Simulation summary

PET-OMat-S (machine-learned potential) predicts that Cd7S2Se2Te3 in R3m has a mean atomic volume of 31 Å^3/atom.
r2SCAN+D3(BJ) predicts that GaAl3PAs3 in Cm (-1.5% biaxial strain in the (010) plane) has a mean atomic volume of 21 Å^3/atom.
r²SCAN predicts that the potassium aluminum selenide KAlSe2 in C2 has a mean atomic volume of 34 Å^3/atom.
GFN1-xTB (tight binding) predicts that Si3C in C2/m (+0.75% biaxial strain in the (001) plane) has a mean atomic volume of 16 Å^3/atom.
r2SCAN-L gives tetragonal YNbO4 in I4_1/a (+1.6% biaxial strain in the (001) plane) a mean atomic volume of 13 Å^3/atom. Measurements on unstrained YNbO4 (C2/c) find a volume of 12.22 Å³/atom (diffraction).
rMS-RPBEl gives Hf4PtAg in P4/mmm a mean atomic volume of 20 Å^3/atom.
PET-OMat-S+D3(BJ) (machine-learned potential) predicts that Mg3NSb in Pm-3m has a mean atomic volume of 16 Å^3/atom.
HSE06+D3(BJ) gives the zirconium vanadium iodide ZrVI6 in P-31m (at 8 GPa) (remark: not the ground state) a mean atomic volume of 28 Å^3/atom.
PBEsol predicts that the Ti-Rh compound Ti3Rh in Fm-3m (remark: not the ground state) has a mean atomic volume of 15 Å^3/atom.
SCAN gives K2Mg2Si2O7 in P-31m (at 3 GPa) a mean atomic volume of 11 Å^3/atom.
r²SCAN gives CdAl4P4Te in R3m (+1% uniaxial strain along [11-20]) a mean atomic volume of 23 Å^3/atom.
PBEsol predicts that the barium copper antimonide BaCu2Sb2 in P4/nmm has a mean atomic volume of 23 Å^3/atom.
revTPSS gives CuNiP in P4/nmm a mean atomic volume of 12 Å^3/atom.
r²SCAN gives V2W3 in R-3m a mean atomic volume of 15 Å^3/atom.
HSE06 predicts that BeMg2ZnSeTe3 in Amm2 has a mean atomic volume of 28 Å^3/atom.
PBEsol predicts that La2GdAl3Te6 in P1 has a mean atomic volume of 27 Å^3/atom.
PBEsol gives CdZnPb2SbP3 in P1 (at 8 GPa) a mean atomic volume of 24 Å^3/atom.
PET-MAD-S 1.6 (machine-learned potential) gives the francium potassium iodide FrKI2 in R-3m (+3% biaxial strain in the (0001) plane) a mean atomic volume of 55 Å^3/atom.
vdW-DF2 gives SnGe3Si6 in I-4m2 a mean atomic volume of 24 Å^3/atom.
HSEsol predicts that the cesium tin lead antimonide Cs2SnPbSb2 in Pm has a mean atomic volume of 41 Å^3/atom.
HSE06+D3(BJ) predicts that 1T-HfTe2 in P-3m1 has a mean atomic volume of 28 Å^3/atom.
rigid-ion Morse (force field) predicts that Ca3SiO5 in P-43m has a mean atomic volume of 14 Å^3/atom. Experimentally, Ca3SiO5 (Cm) has a volume of 13.36 Å³/atom (diffraction).
WC gives the lead cadmium tin sulfide Pb2CdSn2S5 in R-3m (+0.75% biaxial strain in the (0001) plane) a mean atomic volume of 24 Å^3/atom.
r2SCAN+rVV10 gives the Ba-Co-Ga compound Ba2CoGa in R3m (+0.5% uniaxial strain along [11-20]) a mean atomic volume of 35 Å^3/atom.